Calculated properties

Compound  Space group  System  Theory  Volume [Å³/atom]  expt.
orthorhombic RhNiCuAl3  Amm2, No. 38  -  AM05  12.6  -
Ni3Pb2Se2 shandite  -  biaxial ε∥ = -1.5%, (10-10) plane  PBEsol  18.0  unstrained Ni3Pb2Se2 (R-3m): volume = 18.59 Å³/atom (diffraction)
monoclinic ordered K3Ta0.5Nb0.5O8  C2, No. 5  biaxial ε∥ = -3%, (001) plane  MACE-MPA-0+D3(BJ) (machine-learned potential)  15.3  -
orthorhombic BaY2MnO5  Immm, No. 71  -0.8% uniaxial strain parallel to [100]  PBEsol  13.6  -
rhombohedral ordered Ga0.25Al0.75P0.25As0.75  R3m, No. 160  biaxial ε∥ = -1%, (0001) plane  PET-MAD-S 1.6 (machine-learned potential)  21.9  -
FeB-type YPt  Pnma, No. 62  -1.2% uniaxial strain parallel to [001]  PBEsol  21.3  -
tetragonal ordered SnS0.5Se0.5  P4/mmm, No. 123  -0.8% uniaxial strain parallel to [100]  WC  25.6  -
Tl3AlGa2S3Se3  Cm  -  LDA  24.7  -
cubic K3Bi  -  -  LDA  36.3  K3Bi (P63/mmc): volume = 45.17 Å³/atom (diffraction)
α-Sn  Fd-3m, No. 227  under 3 GPa  CHGNet 0.3.0 (machine-learned potential)  34.1  Sn (Fd-3m) at ambient pressure: volume = 34.19 Å³/atom (diffraction)
tetragonal Cu2NiO3  P4_2/mmc, No. 131  -1.2% uniaxial strain parallel to [110]  PBE  10.9  -
trigonal K3Sb2Cl9  P321, No. 150  biaxial ε∥ = +1.5%, (0001) plane  r2SCAN  32.9  -